DFT results

NbSi₄Ti (F222), +0.8% axial strain in the [100] direction by SevenNet-l3i5 (machine-learned potential) -> volume 14.5 Å³/atom
Nd₂O₄Zn (I4/mmm) by SevenNet-0 (machine-learned potential) -> volume 13.6 Å³/atom
NbO₈TiV₂ (C2/m) by vdW-DF-C09 -> volume 10.4 Å³/atom
Co₉MoTa₂ (R-3m) by PET-OMat-S (machine-learned potential) -> volume 11.8 Å³/atom
GeWZr (P3m1) by SCAN -> volume 18.4 Å³/atom
HfSi₄V₃ (Pm) by LDA -> volume 13.6 Å³/atom
rhombohedral Sb (R-3m) by vdW-DF-C09 -> volume 30.5 Å³/atom; vs experiment: volume 29.96 Å³/atom (4 K, diffraction)
Sr4Nb2O9 (P-3m1) by SevenNet-l3i5 (machine-learned potential) -> volume 16.0 Å³/atom